First-principles data

compound  symmetry  system  functional  remark  result  measured
MoTiN(100) slab  Imma, orthorhombic  8.3-Å-thick slab  r2SCAN meta-GGA  -  surface energy σ 2.1 J m⁻²  -
CuSnP2  I-42d  -  GGA-PBE  -  average volume per atom 22 Å³/atom  -
In3Ru(001) slab  P42/mnm, tetragonal  10.8-Å-thick slab  GGA-PBE  -  work function 4.2 eV  -
Ga2AlAs3  Imm2  (010) surface, 6.0 Å film  HSE06@PBE  -  calculated bandgap 0.9 eV  -
BN  P-6m2, hexagonal  2D form, number of layers: 1  HSE06 hybrid DFT  -  calculated bandgap 5.6 eV  BN (P-6m2): optical gap 5.83 eV (film, 1 layer, UV-vis absorption)
MgSrSe2  R-3m, rhombohedral  neutral Mg interstitial (Mg_i), 28-atom supercell under -1.5% (0001) biaxial strain ({111} of the parent cubic lattice)  GGA-PBEsol  -  largest host-atom relaxation distance 1.273 angstrom  -
Zn2SSe  R3m  neutral Zn vacancy (next to 1 S and 3 Se), 28-atom cell  GGA-PBE  -  calculated maximum gap around the Fermi energy 1.458 eV; calculated electronic gap between occupied and empty levels 0.000 eV  -
HfSiO4  P21/c  (001) surface, 7.5 Å film  GGA-PBEsol  -  calculated bandgap 3.2 eV  bulk HfSiO4 (amorphous): band gap 6.0 eV
Li3Na3Cl4I2(110) slab  P2/m, monoclinic  3.5-Å-thick slab  GGA-PBE  doubtful: it includes the strain energy of another functional's geometry  surface energy σ 0.3 J m⁻²  -
YScAl4N6  Pm  -  GGA-PBEsol  -  mean Sc–neighbor distance (6 nearest neighbors) 2.155 angstrom; mean Al–neighbor distance (6 nearest neighbors) 2.126 angstrom  -
In3AlN4  Pm  neutral In vacancy (site 2 of 3), 32-atom cell, from the pure elements  PET-OMat-S (machine-learned potential)  -  formation energy E_f 6.0 eV  -
CrZrHfN3  P3m1, trigonal  -  GGA-PBE  -  density of states N(E) averaged over approximately E_F ± 0.4 eV 0.302 states/eV per atom; max. atomic spin moment m_s 1.866 Bohr magnetons  -
HfFeSi  Pnma  (010) surface, 3.9 Å film  GGA-PBE  doubtful  work function 4.0 eV  -
In2YN3(010) slab  Immm, orthorhombic  9.7-Å-thick slab  GGA-PBE  -  surface energy σ 0.8 J m⁻²  -
InSc2YN4  I4/mmm, tetragonal  -  GGA-PBEsol  doubtful: two programs disagree under PBEsol  hole eff. mass (directional harmonic avg.) 0.430 m₀  -
Hf3Sc  P63/mmc, hexagonal  Y at the Sc position (Y_Sc), site fraction 1/6  GGA-PBE  -  substitution energy E_sub 0.5 eV  -